formula & symmetry & system & functional & volume [Å³/atom] & lab value \\
\hline
D022 VPd$_3$ & - & - & PET-OMat-S (machine-learned potential) & 15 & volume = 14.34 Å³/atom (diffraction) \\
NaNCO & R3m, #160 & at 4 GPa & DFT (PBEsol) & 13 & NaNCO (R3m) at ambient pressure: volume = 13.93 Å³/atom (diffraction) \\